hexagonal ordered In1.5Al0.5O3 (P-6m2), uniaxial strain ε = +0.8% along [11-20] by PBEsol → energy relative to the unstrained structure 0.300 meV atom⁻¹, applied uniaxial stress (σ > 0 for tension) 1.150 GPa
tetragonal TaW2Mo5 (I4/mmm) by PBEsol (remark: without LO-TO splitting) → highest-frequency Γ mode without LO–TO splitting 271 cm-1
rhombohedral Ta2V3Mn (R-3m) by WC → density of electronic states g(E) within roughly 0.2 eV on either side of the Fermi level 0.471 states/eV per atom
trigonal Al2Ga2P3As (P3m1) by SevenNet-0 (machine-learned potential) → ΔH_f -0.49 eV per atom
trigonal Mg2Cd4SeTe5 (P3m1) by HSE06 → calculated E_g^dir 1.478 eV
rhombohedral CdNiC2O6 (R-3), under biaxial strain of +2% in the (0001) plane, other dimensions fixed by PBEsol (remark: doubtful: two programs disagree under PBEsol) → energy relative to the unstrained structure 8.148 meV atom⁻¹
tetragonal Ni2PdSi2 (P4/mbm) by r2SCAN → calculated VBM–CBM gap 0.00 eV
monoclinic YNaO2 (C2/m) by PBEsol (remark: doubtful: it relaxed to a cell whose proportions differ from the given one's by over 8%) → lowest zone-center optical phonon frequency (negative if imaginary) 131.4 cm-1, relative permittivity ε_r (electronic contribution, averaged over directions) 3.634, long-wavelength refractive index n_∞ averaged over polarisation directions 1.906
orthorhombic Ti3Nb3Si4 (Amm2) by AM05 → density of electronic states g(E) within roughly 0.2 eV on either side of the Fermi level 0.394 states/eV per atom
tetragonal Sn8PbSi (I-4) by HSE06 → lowest zone-center optical phonon frequency (negative if imaginary) 48.09 cm-1
r-BN (R3m), -1% biaxial strain in the (0001) plane by LDA (remark: without LO-TO splitting) → highest-frequency Γ mode without LO–TO splitting 1475 cm-1; vs lab value: unstrained BN (rhombohedral, ABC stacking, R3m): highest zone-centre phonon 1366 cm⁻¹ (powder, Raman spectroscopy)
tetragonal YCuAl5 (P4/mmm) by SevenNet-l3i5 (machine-learned potential) → ΔH_f -0.29 eV per atom
Ca2La2Rh (P4/mmm) by PBEsol → ρ(300 K) 63.9 μΩ cm
orthorhombic K3SbS2Se2 (Fmm2) by PBEsol → hole effective mass m_h* harmonically averaged over directions 1.228 m_e, ω_max(Γ) of the simulation cell 357.8 cm-1, G_Hill 5.15 GPa, Hill Young's modulus E_H 13.89 GPa, Hill-averaged Poisson ratio 0.347, v_L (polycrystal) 2.649 km/s
tetragonal Sc3Pt2Au (P4/mmm) by PET-OMat-S (machine-learned potential) → bulk modulus K 120 GPa
orthorhombic Ti2W2Co2CuPt (Fmmm) by SevenNet-l3i5 (machine-learned potential) (remark: doubtful: it relaxed to a cell whose proportions differ from the given one's by over 8%) → G_Hill 67.78 GPa, Hill Young's modulus E_H 185.3 GPa, ω_max(Γ) of the simulation cell 261.5 cm-1, mixing energy relative to TiWCoPt and TiWCoCu in the Pmmm structure -3.561 meV atom⁻¹, Hill-averaged Poisson ratio 0.367, v_L (polycrystal) 5.060 km/s